trigonal ordered Ga0.5Al0.5P (P3m1), uniaxial strain ∥ [11-20]: +1.5%, transverse dimensions constant; DFT-PBE (remark: doubtful); electron band mass: 0.38 mₑ
alpha-MnTe (P63/mmc); DFT-PBE (remark: not the ground state); net spin moment: 2.06 μB per atom
orthorhombic ScTaGa2 (Pmn2_1); DFT-PBEsol; volume: 17.4 A^3/atom
epsilon-GaTe (P-6m2); PBE0; calculated electronic band gap: 1.46 eV [experiment: GaTe (monoclinic layered, C2/m): band gap 1.66 eV (photoluminescence)]
orthorhombic Sr2CaTi3O9 (Cmmm), under uniaxial strain of -1% in the [010] direction; DFT (LDA); volume: 11.3 A^3/atom
hexagonal Hf3Co3GeSi2 (P-62m), keeping the Ti3Co3GeSi2 lattice; DFT-PBE; mean nearest-neighbor separation: 2.429 Å; mean distance between the hafnium site and the 7 closest atoms: 2.636 Å
orthorhombic NaLaHf2O6 (Amm2); DFT-PBEsol; volume: 13.5 A^3/atom
Co2Pd (I4/mmm); DFT (LDA); density of states within about 0.2 eV of the Fermi energy: 0.839 states/eV per atom; mean carrier speed at the Fermi energy: 3.794 10⁵ m/s; spin polarization near the Fermi level: -59.83 %; maximum local spin moment: 1.733 μ_B